formula, space group, method, result, experimental value
rock-salt BaS, Fm-3m, PBEsol, cell volume per atom 31.7 Å³/atom, volume 32.58 Å³/atom (diffraction)
GaAl2AsP2, P3m1, GW (G₀W₀@PBE), computed E_gap 2.04 eV, -
Al2PSb, P-4m2, PBE, average electron effective mass 0.19 mₑ, -
ZrVN2, R-3m, LDA, DOS within ~0.2 eV of E_F 0.466 states/eV per atom; Fermi velocity averaged over the Fermi surface 4.616 10⁵ m/s, -